DFT results

crystal; symmetry; case; experiment; method; remark; result
CaZnGa3; I-4m2; -; -; DFT (r2SCAN); -; "elastic constant C33 152.8 GPa; elastic constant C44 45.14 GPa; Poisson's ratio (Hill average) 0.238; longitudinal speed of sound in a polycrystal 4.672 km/s; transverse speed of sound in a polycrystal 2.738 km/s; elastic Debye temperature 338.3 K"
2H-indium arsenide; -; -; InAs (F-43m): bulk modulus 57.9 GPa (from measured elastic constants); DFT (r2SCAN); -; bulk modulus 58 GPa
CdCs4MgPb2; C2/m; -; -; DFT-PBEsol; -; volume 45.8 Å³/atom
Bi8PtRh2Zn; I4/mmm; -; -; DFT (r2SCAN); -; density of states within about 0.4 eV of the Fermi level 0.347 states/eV per atom
AlInPd2Ta2; P-4m2; -; -; DFT-PBEsol; doubtful: the gap is so narrow that the bands may be inverted; hole mass (harmonic mean over directions) 0.141 m_e
Ag2Co3; I4/mmm; -; -; PET-OMat-S (machine-learned potential); -; lowest optical phonon at the zone centre (negative if imaginary) 82.33 cm⁻¹
BCuTi; P-3m1; under biaxial strain of +1.5% in the (0001) plane; -; DFT (r2SCAN); -; volume 11.8 Å³/atom
HfO6Pb2Sr; F-43m; -; -; r2SCAN+rVV10; -; mean electron mass 0.37 m_e
Sr2C3; Pnnm; -; -; hybrid DFT (HSE06); -; calculated band gap 2.04 eV
MoTa6; I4/mmm; under biaxial strain of -3% in the (110) plane; -; DFT (r2SCAN); -; strain normal to the (110) plane 3.384 %
Ni2CoSi; F-43m; -; -; DFT (r2SCAN); -; "density of states within about 0.2 eV of the Fermi level 1.016 states/eV per atom; mean Fermi velocity 1.957 10⁵ m/s; shear modulus (Hill average) 40.74 GPa; Young's modulus (Hill average) 115.9 GPa; elastic constant C11 247.3 GPa; elastic constant C12 247.0 GPa"
L10 IrTi; -; sheared by +5.4% between the [001] and [100] axes; -; MACE-MPA-0 (machine-learned potential); -; "energy relative to the unstrained cell 8.484 meV/atom; shear stress 3.440 GPa"